Calculated properties

According to r2SCAN+rVV10, Cs3Sn2I2Br5 (space group I4/mmm) has a volume per atom of 42 Å3/atom.
According to r2SCAN meta-GGA, intermetallic DyAg2In (space group Fm-3m) has a volume per atom of 21 Å3/atom. Experiment gives DyAg2In (Fm-3m) a volume of 20.27 Å³/atom (diffraction).
According to r2SCAN meta-GGA, LaCeTaO6 (space group P321) has a volume per atom of 14 Å3/atom.
At the r2SCAN meta-GGA level, the lead indium bromide PbInBr3 (space group R3c) shows a volume per atom of 39 Å3/atom.
According to r2SCAN meta-GGA, the magnesium zinc fluoride Mg2ZnF6 (space group P321) has a volume per atom of 11 Å3/atom.
According to r2SCAN meta-GGA, wurtzite-stannite Cu2HgSiSe4 has a volume per atom of 23 Å3/atom.
According to r2SCAN+rVV10, the sodium gold telluride NaAuTe (space group P6_3/mmc) has a volume per atom of 26 Å3/atom. Experiment gives it a volume of 25.54 Å³/atom (diffraction).
At the HSE06 hybrid DFT level, the rubidium fluoride RbF2 (space group I4/mmm) shows a volume per atom of 22 Å3/atom.